formula  symmetry  expt.  functional  remark  result
Ge2SiSe4  Pc  -  DFT-r2SCAN  -  formation energy -0.31 eV per atom
CaSn2  P63mc  -  DFT-PBEsol  -  phonon-limited resistivity at 300 K along the best direction 44.51 μΩ cm; ratio of the highest to the lowest resistivity by direction 1.30; phonon-limited resistivity at 77 K by Ziman's formula 9.76 μΩ cm; rise of the phonon-limited resistivity with temperature at 300 K 0.347 % per K; Drude lifetime of the electrons at 300 K 35.7 fs; plasma energy in PBEsol 1.69 eV
MoTc2Al  Fm-3m  -  isotropic Eliashberg theory in PBEsol  -  superconducting temperature by isotropic Eliashberg theory 1.4 K
Sr3Co(CN)3  P63/m  -  DFT-HSE06  -  calculated band gap 1.69 eV
Zn3PIBr2  Pm  -  r2SCAN+rVV10  -  volume 26.8 Å³ per atom
trigonal K3NaCr2O8  -  -  DFT-r2SCAN  -  formation energy -2.14 eV per atom
NaF3  R-3m  -  DFT-HSE06  -  calculated band gap 4.23 eV
LuAlSnO5  Pbam  -  DFT-r2SCAN  -  density-of-states mass of the electrons 0.35 mₑ; electron mass in the lightest direction 0.34 mₑ; electron mass in the heaviest direction 0.38 mₑ; electrons' distance to the next band at their edge 1.41 eV; density-of-states mass of the holes 10.49 mₑ; hole mass in the lightest direction 1.42 mₑ
monoclinic fergusonite-type holmium niobate  -  highest zone-centre phonon = 814 cm⁻¹ (fergusonite, monoclinic, powder, Raman)  DFT-r2SCAN  without LO-TO splitting  highest zone-center phonon frequency 813 cm⁻¹
K4Sr2Sb2O  I4/mmm  -  r2SCAN+rVV10  -  volume 29.9 Å³ per atom
PdAs  Fm-3m  -  PBEsol, harmonic  -  lowest optical phonon at Γ (negative if imaginary) by PBEsol 115 cm⁻¹; highest phonon at Γ without the LO shift by PBEsol 115 cm⁻¹; lowest phonon among the waves that double the cell (negative if imaginary) by PBEsol -93 cm⁻¹; most imaginary phonon (negative, or 0 if there is none) by PBEsol -93 cm⁻¹; top of the phonon spectrum by PBEsol 175 cm⁻¹
ZrPdCuBi  F-43m  -  DFT-r2SCAN  -  net magnetic moment 0.00 μB per atom
CaGaN  P4/nmm  -  r2SCAN+rVV10, for the best-conducting or the mean polarisation  -  photon energy at which transitions between bands give an ε2 of 1 for the best-conducting or the mean polarisation 0.49 eV
iodosodalite (Na4Al3Si3O12I)  -  -  DFT-r2SCAN  -  calculated band gap 4.84 eV
LiSc4Ru2Al  P4/mmm  -  DFT-r2SCAN  -  density 4.73 g/cm³; energy above competing phases 14 meV/atom; cohesive energy 4.72 eV/atom; states at Fermi level 0.60 per eV per atom
LiBaHSe  P4/nmm  -  DFT-r2SCAN  -  calculated band gap 3.09 eV
Hg3SnF6  R-3  -  an independent-particle absorption spectrum (r2SCAN+rVV10, shifted to HSE06's gap)  -  birefringence at 589 nm 0.997; refractive index at 589 nm 2.25; calculated height of the onset of absorption above the band gap 0.47 eV
CsHgScTe3  Cmcm  -  DFT-r2SCAN  -  density 5.84 g/cm³; energy above competing phases 11 meV/atom; cohesive energy 3.05 eV/atom
As3P  R3m  -  DFT-r2SCAN  -  net magnetic moment 0.00 μB per atom
Li2BeSe2  Ibam  -  DFT-HSE06  -  calculated least direct gap 3.88 eV
LaCF  C2/m  -  DFT-r2SCAN  -  density 5.67 g/cm³; energy above competing phases -33 meV/atom; cohesive energy 6.36 eV/atom; states at Fermi level 0.26 per eV per atom
CsC8  P6/mmm  -  DFT-r2SCAN  -  density 2.96 g/cm³; energy above competing phases 5 meV/atom; cohesive energy 6.92 eV/atom; states at Fermi level 0.22 per eV per atom
cubic perovskite rubidium calcium chloride  -  -  r2SCAN+rVV10  -  formation energy -2.62 eV per atom
ScHfRu2  Fm-3m  -  DFT-r2SCAN  -  net magnetic moment 0.00 μB per atom
Ac4As3Br  Pm-3m  -  DFT-r2SCAN  -  resistivity at 300 K 29.5 μΩ cm
β-gallium selenide  -  -  the Wannier-Mott model (on r2SCAN's masses and permittivity)  -  radius of the exciton by the Wannier-Mott model 22.4 Å; binding energy of the exciton by the Wannier-Mott model 0.056 eV
Sn2Sb2Se5  P-3m1  -  r2SCAN+rVV10  -  calculated Kane energy of the transition across the least direct gap 0.37 eV; calculated height of the onset of absorption above the band gap 0.25 eV
Zr3TaCN3  Pm-3m  -  DFT-r2SCAN  -  density 8.88 g/cm³; cohesive energy 7.35 eV/atom; states at Fermi level 0.322 per eV per atom
YFe2Al10  Cmcm  -  DFT-PBEsol  -  density 3.94 g/cm³; states at Fermi level 0.32 per eV per atom
CsCuS2  Cmcm  -  DFT-r2SCAN  -  density 3.06 g/cm³; energy above competing phases 57 meV/atom; cohesive energy 3.33 eV/atom
YMgSn  I4/mmm  -  DFT-r2SCAN  -  density 5.01 g/cm³; energy above competing phases -65 meV/atom; states at Fermi level 0.33 per eV per atom
BeZrTe  I4/mmm  -  r2SCAN+rVV10  -  formation energy -0.35 eV per atom